NbSiAs in P4/nmm, #129; PET-OMat-S (machine-learned potential); volume: 16.4 Å³/atom; vs measured: volume = 16.04 Å³/atom (diffraction)
rock-salt TiC in Fm-3m; GFN1-xTB (tight binding); volume: 9.8 Å³/atom; vs measured: volume = 10.13 Å³/atom (diffraction)
Ti₂NbCN₂ in I4/mmm, #139; PBE; density of states within about 0.2 eV of the Fermi level: 0.347 states/eV per atom
GeC (germanium carbide) in R-3m, #166, +1.2% uniaxial strain along [0001]; GLLB-SC; hole mass (harmonic mean over directions): 0.300 m_e
GaAl₂BN₄ in I-42m, #121; PET-MAD-S 1.6+D3(BJ) (machine-learned potential) (remark: without LO-TO splitting); highest zone-center phonon frequency: 806 cm-1
InB₃P₄ in P-43m, #215; LDA (remark: doubtful: it includes the strain energy of another functional's geometry); energy of mixing from InP and BP in the F-43m structure: 400.1 meV/atom
T2-MgAl2C2 in P-3m1, -0.8% biaxial strain in the (11-20) plane; SCAN; mean electron effective mass: 0.37 m_e
half-Heusler titanium cobalt antimonide, +2.4% biaxial strain in the (001) plane; PBEsol; computed band gap: 0.92 eV